First-principles data

Q: What does PBEsol give for zinc on the aluminum site (ZnAl) in Mg₂AgAlTe₄ (space group #121) (1 of 5 replaced)?
A: The calculated width of the largest electronic gap close to EF is 1.626 eV and the calculated occupied-unoccupied gap is 0.000 eV.

Q: What does HISS give for HfSn₂PtS₈ (space group #156)?
A: The calculated width of the largest electronic gap close to EF is 1.905 eV and the calculated occupied-unoccupied gap is 1.905 eV.

Task: estimate the HSE06 result for tellurium on the iodine site (TeI) (site 2 of 3) in GeI₂ (space group #166) (dopant: Te, 16.7%) (remark: doubtful: the moment doesn't fit the electron count, so bands are partly filled on this k-mesh).
Answer: calculated width of the largest electronic gap close to EF 1.211 eV, calculated occupied-unoccupied gap 0.000 eV, net spin magnetization integrated over the cell 0.625 Bohr magnetons and largest local magnetic moment (spin contribution) 0.218 Bohr magnetons
In the lab, undoped GeI2 (P-3m1) shows a band gap of 2.59 eV (optical measurement).

Task: estimate the LC-ωPBE result for TiS₂ (space group #141).
Answer: calculated width of the largest electronic gap close to EF 4.790 eV and calculated occupied-unoccupied gap 4.790 eV
Measurements on TiS2 (CdI2 type, P-3m1) find a band gap of 0.3 eV (single crystal).

Task: estimate the PBEsol result for PbCd4S3Se2 (space group C2/m).
Answer: calculated width of the largest electronic gap close to EF 0.219 eV and calculated occupied-unoccupied gap 0.219 eV

Task: estimate the HSE06 result for F substituting for N (site 4 of 8) in ZnN6 (space group C2) (8.33% F).
Answer: calculated width of the largest electronic gap close to EF 2.911 eV, calculated occupied-unoccupied gap 2.911 eV, net spin magnetization integrated over the cell 2 Bohr magnetons and largest local magnetic moment (spin contribution) 0.609 Bohr magnetons

Task: estimate the DD-r2SCANH result for a neutral vacant selenium site (VSe) (site 1 of 2) in ordered Mg₀.₅Cd₀.₅Se (space group #26) (32-atom supercell).
Answer: calculated width of the largest electronic gap close to EF 3.192 eV and calculated occupied-unoccupied gap 3.192 eV

Q: What does HSE06 give for nickel on the aluminum site (NiAl) in Sr₃Al₂As₄ (space group #15) (1 of 8 replaced) (remark: doubtful)?
A: The calculated width of the largest electronic gap close to EF is 0.515 eV.